B2 PdBe [Pm-3m] was studied in r2SCAN, where its V/N equals 11.1 Å^3/atom. Experimentally, PdBe (Pm-3m) has a volume of 11.13 Å³/atom (diffraction).
triclinic Cu9O8(O2) [P-1] was studied in r²SCAN+U+rVV10, where its calculated bandgap energy equals 1.24 eV.
monoclinic NdCuS2 [P21/c] was studied in the study of doping limits (r²SCAN, against HSE06's band edges), where its n-type doping limit below the conduction band minimum equals 0.91 eV and its E_pin(p-type) − E_VBM equals -0.15 eV.
tetragonal Bi2CuO6 [I4/m] was studied in r2SCAN, where its G equals 19 GPa and its Young's modulus (Y) equals 52 GPa.
Within r2SCAN, a cubic NaBaSnSbO6(110) slab [F-43m] is found to have a specific surface energy of 1.42 J m-2.
The (0001) surface of Li2TiN2 [P-3m1] was studied in r2SCAN, where its ionization energy equals 2.07 eV.
orthorhombic CuTe was studied in r2SCAN, where its V/N equals 24.1 Å^3/atom. In the lab, CuTe (Pmmn) shows a volume of 21.37 Å³/atom (diffraction).
Li2Sb(AsF6)F6 [R-3] was studied in G0W0 with spin-orbit coupling, where its calculated bandgap energy equals 10.82 eV.
Within r²SCAN+U, CrSb2O6 [P-3] is found to have a magnetization M of 0.00 μB per atom.
orthorhombic PrAsS [Pnma] was studied in HSE06 (remark: 4f levels left out), where its calculated bandgap energy equals 0.00 eV.
tetragonal TiNi14Al [P4/mmm] was studied in r2SCAN, where its V/N equals 10.9 Å^3/atom.
Within PET-MAD, on structures that it relaxed and DFT didn't, a cubic K4SnO(311) slab [F-43m] (remark: on the second side of (311), N next to K, H to K and O) is found to have a MLIP activation barrier E_a for dissociation of adsorbed NH3 at MLIP-optimized geometries of 0.01 eV and an energy of the NH3 dissociation transition state, optimised and evaluated with a machine-learned interatomic potential of -0.63 eV.
Within HSE06, trigonal MgTa2O6 [P312] is found to have a calculated min. direct gap of 4.97 eV, a calculated band gap in the presence of spin-orbit coupling of 4.94 eV, a mass per unit volume of 7.67 g/cm³ and an energy relative to the most stable decomposition products of 51 meV per atom. As measured, MgTa2O6 (P42/mnm) has an optical gap of 4.28 eV (at an unstated temperature, from the absorption edge in transmission, on a single crystal) and a band gap of 4.28 eV (absorption edge in optical transmission).
Within r²SCAN+rVV10, orthorhombic Cs2Te2 [Cmce] is found to have a mass per unit volume of 4.73 g/cm³, an energy relative to the most stable decomposition products of 35 meV per atom and a cohesive energy of 2.71 eV per atom.
Within r²SCAN+rVV10, tetragonal CaZrSb [I4/mmm] is found to have a V/N of 26.6 Å^3/atom.
cubic NbNi6Al [Fm-3m] was studied in r2SCAN, where its calculated bandgap energy equals 0.00 eV.
Within r²SCAN+rVV10, delta-TaN [Fm-3m] is found to have a formation enthalpy of -1.05 eV per atom. Measurements on TaN (hexagonal) find a formation enthalpy of -251 kJ/mol (298 K).
orthorhombic KAgSnTe2 [Pnma] was studied in r²SCAN+rVV10, where its formation enthalpy equals -0.54 eV per atom.
Within r²SCAN+rVV10, tetragonal CsMgBi [P4/nmm] is found to have a formation enthalpy of -0.64 eV per atom.
BaLa3Ga4 [Pmmn] was studied in r²SCAN+rVV10, where its formation enthalpy equals -0.62 eV per atom.
Within the study of adsorption in HSE06 (starting from r²SCAN+rVV10's structures), a monoclinic ZrGe8Si3Se24(100) slab [C2] is found to have an E_ads of CO (HSE06) of -0.07 eV.
an orthorhombic ordered Mg0.75Cd0.25S(010) slab [Pmn21] was studied in r²SCAN+rVV10, where its ionization energy equals 6.66 eV.
trigonal LuAg4Sc3S8 [P3m1] was studied in r2SCAN, where its V/N equals 21.3 Å^3/atom.
a 2H-SiC(10-10) slab [P63mc] was studied in r2SCAN, where its specific surface energy equals 2.60 J m-2. Experiment gives SiC (phase not stated) a mean surface energy of 2.8 J/m² (ceramic).
Fe4Si [R-3m] was studied in r2SCAN, where its mass per unit volume equals 7.35 g/cm³, its energy relative to the most stable decomposition products equals -8 meV per atom, its cohesive energy equals 4.85 eV per atom and its density of states at the Fermi energy equals 0.47 per eV per atom.
orthorhombic OsSiTe [Pmn21] was studied in r²SCAN+rVV10, where its mass per unit volume equals 10.26 g/cm³, its energy relative to the most stable decomposition products equals 226 meV per atom and its cohesive energy equals 5.40 eV per atom.
Within the study of a defect (r²SCAN+rVV10, against HSE06's band edges), indium-site tin in rhombohedral In2SeS2 [R-3m] is found to have a formation energy of the defect with the Fermi level at mid-gap, under growth conditions that favour it of -0.51 eV.
cubic MgNi2 [Fd-3m] was studied in r2SCAN, where its V/N equals 12.8 Å^3/atom. In the lab, MgNi2 (P63/mmc) shows a volume of 13.29 Å³/atom (diffraction).
monoclinic K2TlSc3O6 [C2/m] was studied in HSEsol, where its calculated min. direct gap equals 3.98 eV, its calculated band gap in the presence of spin-orbit coupling equals 3.49 eV, its mass per unit volume equals 5.21 g/cm³ and its energy relative to the most stable decomposition products equals 54 meV per atom.
Within r2SCAN, cubic ZrOS [P213] is found to have a G of 58 GPa and a Young's modulus (Y) of 154 GPa.
Within r2SCAN, monoclinic TiO2 [P21/m] is found to have a formation enthalpy of -3.23 eV per atom. Experimentally, TiO2 (phase not stated) has a formation enthalpy of -944 kJ/mol (298 K).
Within RPBE, a tetragonal Fe15Co12Cu2Ga3(001) slab [P4/mmm] (slab: large) is found to have a DFT-RPBE adsorption energy E_ads of H of -0.32 eV, a DFT-RPBE adsorption energy E_ads of N of -1.05 eV and a RPBE adsorption energy difference E_ads(H) − E_ads(N) of 0.73 eV.